{"compound": "CuO", "system": "freestanding sheet", "method": "r2SCAN", "calculated band gap [eV]": 0.00}
{"compound": "VWS2Se2", "space_group": "P3m1", "system": "+2% biaxial strain in the (0001) plane, other dimensions held", "method": "vdW-DF-cx", "calculated band gap [eV]": 0.00}
{"compound": "CdSb2TiS6", "space_group": "R3", "system": "on the lattice of MgSb2TiS6", "method": "PBE", "calculated band gap [eV]": 0.84}
{"compound": "NiAs2", "space_group": "Fm-3m", "system": "+1.5% uniaxial strain along [110]", "method": "PBEsol", "calculated band gap [eV]": 0.00, "experimental value": "unstrained NiAs2 (β, rammelsbergite, marcasite type, Pnnm): band gap 0.05 eV (ceramic, thermal gap, approximate, from data at 400-500 K, resistivity vs temperature)"}
{"compound": "LiNbO3-type TiZnO3", "space_group": "R3c", "method": "PBEsol0", "calculated band gap [eV]": 5.24, "experimental value": "TiZnO3 (R-3): band gap 3.06 eV"}
{"compound": "Se", "space_group": "P3121", "system": "+2% uniaxial strain along [0001]", "method": "PBE+D3", "calculated band gap [eV]": 0.40, "experimental value": "unstrained Se (grey (trigonal), P3121): band gap 1.8 eV"}
{"compound": "PbZnBiI", "space_group": "P-6m2", "method": "rev-vdW-DF2", "calculated band gap [eV]": 0.00}
{"compound": "AlSc5N6", "space_group": "C2/m", "method": "HSE06", "calculated band gap [eV]": 1.12}
{"compound": "Mo3TaS5Se3", "space_group": "P3m1", "system": "+1% biaxial strain in the (0001) plane", "method": "HSE06", "calculated band gap [eV]": 0.00}
{"compound": "RbOH", "space_group": "Cmcm", "system": "+4.5% shear strain between [010] and [001]", "method": "LDA", "calculated band gap [eV]": 3.36}
{"compound": "Co4AgCu3", "space_group": "I4/mmm", "method": "r2SCAN+rVV10", "calculated band gap [eV]": 0.00}
{"compound": "MoWV2Te8", "space_group": "P3m1", "system": "-1% biaxial strain in the (0001) plane", "method": "rev-vdW-DF2", "calculated band gap [eV]": 0.00}
{"compound": "rocksalt SnTe", "space_group": "Fm-3m", "system": "on the lattice of BiTe", "method": "PBEsol", "calculated band gap [eV]": 0.00, "experimental value": "unstrained SnTe (NaCl type, Fm-3m): band gap 0.3 eV"}
{"compound": "h-BN", "system": "+1.5% uniaxial strain along [1-100], other dimensions held", "method": "GW (G0W0 from LDA)", "calculated band gap [eV]": 4.82, "experimental value": "unstrained BN (hexagonal, P63/mmc): band gap 5.96 eV (indirect)"}
{"compound": "BaAl2ZrO6", "space_group": "P4/mmm", "method": "PBEsol", "calculated band gap [eV]": 1.71}
{"compound": "PtHfRb4Br12", "space_group": "P-3m1", "method": "HSE06", "calculated band gap [eV]": 2.49}
{"compound": "BiLiO3", "space_group": "R-3c", "system": "-3% biaxial strain in the (0001) plane", "method": "HSE06@PBE", "calculated band gap [eV]": 1.85, "experimental value": "unstrained BiLiO3 (Pccn): optical gap 1.7 eV (diffuse reflectance)"}
{"compound": "ordered Cd0.5Zn0.5Se", "space_group": "R3m", "method": "GW (G0W0 from PBE)", "calculated band gap [eV]": 1.55, "experimental value": "Cd0.5Zn0.5Se (alloy, F-43m): band gap 2.1 eV (experimental value quoted from Adachi's 2009 compilation)"}
{"compound": "Sr3SeTe2", "space_group": "P-6m2", "system": "on the lattice of Ca3SeTe2", "method": "PBEsol", "calculated band gap [eV]": 1.43}
{"compound": "TiO2", "space_group": "P6222", "method": "LDA", "calculated band gap [eV]": 3.40, "experimental value": "TiO2 (phase not stated): band gap 3.0 eV (bulk)"}
{"compound": "Sn3MgSe4", "space_group": "Pmmm", "system": "at 4.5 GPa", "method": "rev-vdW-DF2", "calculated band gap [eV]": 0.00}
{"compound": "AlIn5P5As", "space_group": "P3m1", "method": "RPBE", "calculated band gap [eV]": 0.77}
{"compound": "CoMnY2O6", "space_group": "P-6m2", "system": "-2% biaxial strain in the (11-20) plane", "method": "PBEsol", "remark": "not the ground state", "calculated band gap [eV]": 0.00}
{"compound": "Ru2Pt", "space_group": "P63/mmc", "system": "on the lattice of Ru2Ni", "method": "LDA (VWN)", "calculated band gap [eV]": 0.00}
{"compound": "rocksalt CaSe", "space_group": "Fm-3m", "method": "r2SCAN", "calculated band gap [eV]": 2.52, "experimental value": "band gap 3.85 eV (NaCl type, single crystal, 2 K, indirect, X conduction band to Gamma valence band)"}
{"compound": "Ga2InN3", "space_group": "I-4m2", "system": "+1% uniaxial strain along [001]", "method": "GW (G0W0 from PBE)", "calculated band gap [eV]": 1.41}
{"compound": "Bi2Na2S3Se", "space_group": "Imm2", "system": "-0.8% uniaxial strain along [001]", "method": "PBE", "remark": "doubtful: the k-points may have missed a band edge, or a crossing of bands", "calculated band gap [eV]": 0.80}
{"compound": "zinc-blende AlP", "space_group": "F-43m", "system": "on the lattice of GaP", "method": "GW (G0W0 from PBE)", "calculated band gap [eV]": 2.36, "experimental value": "unstrained AlP (F-43m): band gap 2.45 eV (300 K, indirect absorption edge)"}
{"compound": "wurtzite Si0.5Ge0.5", "space_group": "P63mc", "method": "HSEsol", "calculated band gap [eV]": 0.92, "experimental value": "Si0.5Ge0.5 (alloy, amorphous): optical gap 1.45 eV (film, hydrogenated a-Si,Ge:H, about 50 at.% Ge, glow discharge, Tauc plot)"}
{"compound": "ordered Na0.5Li0.5H", "space_group": "P4/mmm", "system": "+1% biaxial strain in the (001) plane", "method": "PBE", "calculated band gap [eV]": 3.68}
{"compound": "PdSeO3", "system": "freestanding sheet", "method": "WC", "calculated band gap [eV]": 0.94}
{"compound": "GaMn3N", "space_group": "Pm-3m", "system": "no spin", "method": "PBEsol", "calculated band gap [eV]": 0.00}